Al2SbAs [P3m1]; PBE+D3(BJ); bulk elastic modulus: 61 GPa
HgCdTe2 [P-4m2]; GGA-PBE; bulk elastic modulus: 35 GPa
CNb2Si [P4/mmm]; GGA-PBE; bulk elastic modulus: 196 GPa
layered hexagonal NSc, initialized in the P63/mmc phase; GGA-PBE; bulk elastic modulus: 161 GPa; vs experiment: NSc (Fm-3m): bulk modulus 221 GPa (powder, synchrotron XRD in a diamond anvil cell to 53.9 GPa)
Br4CuIn [P2/m]; DFT-LDA; bulk elastic modulus: 25 GPa
Hf3SnZr4 [Pmm2]; MACE-MPA-0 (machine-learned potential); bulk elastic modulus: 102 GPa
Ni5PtSi3 [Amm2]; PET-OMat-S (machine-learned potential) (remark: doubtful: it relaxed to a cell whose proportions differ from the given one's by over 8%); bulk elastic modulus: 188 GPa
As2Ga3P [P3m1]; GGA-PBE; bulk elastic modulus: 68 GPa
AlIn2N4Sc [P3m1]; GGA-PBEsol; bulk elastic modulus: 150 GPa
FRb [F-43m]; SevenNet-0 (machine-learned potential); bulk elastic modulus: 21 GPa; vs experiment: FRb (NaCl structure, Fm-3m): bulk modulus 26.2 GPa (298 K, adiabatic)
ordered GaSe0.5S0.5 [R3m]; PET-OMAD-S+D3(BJ) (machine-learned potential); bulk elastic modulus: 41 GPa
AsNb [I41md]; r²SCAN; bulk elastic modulus: 172 GPa; vs experiment: bulk modulus 179.6 GPa (tetragonal, powder, 300 K, high-pressure XRD)
Mo2Se5Te3W2 [P3m1]; PET-OMat-S+D3(BJ) (machine-learned potential); bulk elastic modulus: 54 GPa
CuAl3 [Pm-3m]; GGA-PBEsol; bulk elastic modulus: 101 GPa
ordered In0.5Ga0.5S [P-6m2]; PBE+D3(BJ); bulk elastic modulus: 32 GPa
GeSb [Fm-3m]; PET-OMat-S (machine-learned potential); bulk elastic modulus: 66 GPa
SrPd2Ga2 [I4/mmm]; GGA-PBE; bulk elastic modulus: 63 GPa
Fe2PtNi [P4mm]; MACE-MPA-0 (machine-learned potential); bulk elastic modulus: 202 GPa
Rh2O3(II)-type Ga2O3; GGA-PBEsol; bulk elastic modulus: 221 GPa; vs experiment: Ga2O3 (β, C2/m): bulk modulus 185 GPa (Voigt average from measured single-crystal stiffnesses)
hexagonal diamond Si; Tersoff (force field); bulk elastic modulus: 98 GPa; vs experiment: Si (Fd-3m): bulk modulus 99 GPa (experimental reference value)
MoRuSi [P-62m]; PET-OMat-S (machine-learned potential); bulk elastic modulus: 241 GPa
L12 Ga3Sc; vdW-DF-cx; bulk elastic modulus: 81 GPa
Nb3SbSnTi3 [R3]; PET-OMat-S (machine-learned potential); bulk elastic modulus: 130 GPa
In3GaAl2P6 [P3m1]; PET-OMat-S+D3(BJ) (machine-learned potential); bulk elastic modulus: 74 GPa
MgCu2-type Al2Ca; GGA-PBEsol; bulk elastic modulus: 59 GPa; vs experiment: bulk modulus 47 GPa
BiTaO2Se2 [Cmmm]; MACE-MPA-0 (machine-learned potential); bulk elastic modulus: 88 GPa
Ta6AlSiC4 [P-6m2]; PET-OMat-S (machine-learned potential); bulk elastic modulus: 232 GPa
AuCu3-type Sn3Th [Pm-3m]; optB86b-vdW; bulk elastic modulus: 74 GPa
Pb3S2Se2Zn [Cm]; MACE-MPA-0 (machine-learned potential); bulk elastic modulus: 18 GPa
ordered Ge0.1Si0.9 [R3m]; PET-OMAD-S (machine-learned potential); bulk elastic modulus: 86 GPa
cubic ReO3 [Pm-3m]; GGA-PBE; bulk elastic modulus: 243 GPa; vs experiment: bulk modulus 200 GPa (isothermal, linear PV fit)
ordered Ga0.5Al0.5Sb [P-4m2]; GGA-PBE; bulk elastic modulus: 47 GPa